[SevenNet-0 (machine-learned potential)] gallium phosphide (GaP), in the unit cell of InP (remark: without LO-TO splitting): highest Γ-point phonon frequency = 248 1/cm; vs experimental value: unstrained GaP (zinc blende, F-43m): highest zone-centre phonon 367 cm⁻¹ (Raman spectroscopy)
[MACE-MPA-0 (machine-learned potential)] PbAl2ZrO6 (P4/mmm, no. 123) (remark: without LO-TO splitting): highest Γ-point phonon frequency = 825 1/cm
[MACE-MPA-0 (machine-learned potential)] NaAgSe (P4/nmm, no. 129), -1.5% isotropic strain within the (001) plane (remark: without LO-TO splitting): highest Γ-point phonon frequency = 160 1/cm
[DFT-r2SCAN] Sb2SeTe2, two-dimensional crystal (remark: without LO-TO splitting): highest Γ-point phonon frequency = 185 1/cm
[PET-OMat-S+D3(BJ) (machine-learned potential)] Hf2ZrS6 (C2/m, no. 12) (remark: without LO-TO splitting): highest Γ-point phonon frequency = 336 1/cm
[GFN1-xTB (tight binding)] Bi5AsSe3Te3 (P3m1, no. 156) (remark: without LO-TO splitting): highest Γ-point phonon frequency = 218 1/cm
[rev-vdW-DF2] CdSnSbBi (Pmm2, no. 25) (remark: without LO-TO splitting): highest Γ-point phonon frequency = 114 1/cm
[DFT-PBEsol] Al4PSb3 (P-4m2, no. 115) (remark: without LO-TO splitting): highest Γ-point phonon frequency = 376 1/cm
[PET-OMAD-S (machine-learned potential)] SnSi4C5 (P3m1, no. 156), +1.6% isotropic strain within the (0001) plane (remark: without LO-TO splitting): highest Γ-point phonon frequency = 883 1/cm
[DFT-PBE] HfZrSe4 (I-4m2, no. 119), -1.5% uniaxial deformation along [001] (remark: without LO-TO splitting): highest Γ-point phonon frequency = 203 1/cm
[PET-OMat-S (machine-learned potential)] Pt3Te2, two-dimensional crystal (remark: without LO-TO splitting): highest Γ-point phonon frequency = 185 1/cm
[PET-OMat-S (machine-learned potential)] KLiSnN2 (P-4m2), +1% biaxial strain in the (100) plane, other dimensions held (remark: without LO-TO splitting): highest Γ-point phonon frequency = 519 1/cm